DFT results

formula & symmetry & case & functional & remark & result & experimental value \\
\hline
cubic CTa & - & uniaxial strain ∥ [111]: -2% & GGA-PBEsol & - & a-axis lattice constant 4.430 angstrom; volumetric mass density 14.74 g/cm³; mean nearest-neighbour distance 2.215 angstrom; distance from tantalum to the closest atom in its first coordination shell 2.215 angstrom; longest Ta bond length in the first coordination shell 2.215 angstrom; average strain perpendicular to the loading direction 0.594 % & unstrained CTa (NaCl type, Fm-3m): a = 4.454 Å (powder, 300 K, X-ray diffraction); unstrained CTa (fcc, Fm-3m): density = 14.5 g/cm³ \\
AlAsGaSb & P3m1, trigonal & uniaxial strain ∥ [1$\bar{1}$00]: +2.4% & GGA-PBE & without LO-TO splitting & highest phonon wavenumber at q = 0 (without LO–TO splitting) 340 cm^-1 & - \\
As$_2$In$_5$P$_2$Sb & I$\bar{4}$m2, tetragonal & - & GFN1-xTB (tight binding) & without LO-TO splitting & highest phonon wavenumber at q = 0 (without LO–TO splitting) 334 cm^-1 & - \\
AlAs$_4$B$_4$Sb & Cm, monoclinic & sheared by +1.5% between the [010] and [001] axes & GLLB-SC & - & computed min. direct gap 1.316 eV & - \\
Na$_2$O$_3$Zn$_2$ & P2$_1$/c, monoclinic & - & r²SCAN & - & orientationally averaged effective hole mass (harmonic average) 0.765 mₑ & - \\
Mg$_4$O$_8$PbSi & F$\bar{4}$3m, cubic & biaxially strained by +2% in the (111) plane & GGA-PBE & doubtful & orientationally averaged effective hole mass (harmonic average) 3.128 mₑ & - \\
Al$_2$GaInO$_6$ & R3, rhombohedral & - & GGA-PBEsol & - & mean atomic volume 9.9 Å3/atom & - \\
hexagonal Ni2In & P63/mmc & at 6 GPa & GGA-PBE & - & a-axis lattice constant 4.258 angstrom; c 5.170 angstrom; volumetric mass density 9.500 g/cm³; mean nearest-neighbour distance 2.501 angstrom & Ni2In (Ni2In type, P63/mmc) at ambient pressure: a = 4.179, c = 5.131 Å (β form) \\
AgBr$_2$K & P$\bar{3}$m1, trigonal & - & CHGNet 0.3.0 (machine-learned potential) & - & mean atomic volume 30.1 Å3/atom & - \\
ZnO & P4/nmm & - & r2SCAN+rVV10 & without LO-TO splitting & highest phonon wavenumber at q = 0 (without LO–TO splitting) 592 cm^-1 & ZnO (P63mc): highest zone-centre phonon = 552 cm⁻¹ (the silent B1 mode, at 10 K, by inelastic neutron scattering, on a single crystal) \\
As$_2$GaSb & P3m1, trigonal & - & LDA & - & lowest zone-center optical phonon frequency (negative if imaginary) 20.24 cm^-1 & - \\
KLaO$_6$Sn$_2$ & P4/mmm, tetragonal & - & GGA-PBE & - & E$_f$ -2.08 eV/atom & - \\
GeNi$_2$Si & Pmm2, orthorhombic & uniaxial strain ∥ [100]: +3% & MACE-MPA-0 (machine-learned potential) & - & mean atomic volume 12.4 Å3/atom & - \\
O$_4$SiTi & Cmmm, orthorhombic & - & GGA-PBE & - & conduction-band effective mass 0.82 mₑ & - \\
AlAsNSb & R3m, rhombohedral & - & GGA-PBEsol & without LO-TO splitting & highest phonon wavenumber at q = 0 (without LO–TO splitting) 678 cm^-1 & - \\
BiGe$_2$SbSe$_4$Te & Cm, monoclinic & biaxially strained by -1.2% in the (100) plane & GGA-PBE & - & mean atomic volume 29.0 Å3/atom & - \\
BGe$_2$Sc$_2$ & I4/mmm, tetragonal & - & GGA-PBE & - & (ρλ)_c 10.61 10⁻¹⁶ Ω m² & - \\
BiPSr$_3$ & P$\bar{6}$m2, hexagonal & - & GGA-PBE & - & mean atomic volume 43.4 Å3/atom & - \\
NNa$_3$ & P6$_3$/mmc, hexagonal & - & GGA-PBEsol & - & mean atomic volume 16.1 Å3/atom & NNa3 (Pm-3m): volume = 26.37 Å³/atom (293 K, diffraction) \\
Cd$_2$SeTe & P$\bar{4}$m2, tetragonal & - & bond-order (force field) & - & mean atomic volume 30.6 Å3/atom & - \\
HfMoN$_4$Nb$_2$ & Cm, monoclinic & - & PET-MAD-S 1.6 (machine-learned potential) & without LO-TO splitting & highest phonon wavenumber at q = 0 (without LO–TO splitting) 662 cm^-1 & - \\
Ge$_7$Mo$_4$Si & Pm, monoclinic & biaxially strained by +4.5% in the (001) plane & PET-OMAD-S (machine-learned potential) & - & mean atomic volume 16.3 Å3/atom & - \\
TaHf2C2Si & P3m1 & on the lattice of TaTi2C2Si & GGA-PBEsol & - & mean nearest-neighbour distance 2.230 angstrom; average distance from the Hf site to its first coordination shell 2.180 angstrom & - \\
Ge$_4$SSe$_2$Te & Pm, monoclinic & - & LDA & - & orientationally averaged effective hole mass (harmonic average) 0.550 mₑ & - \\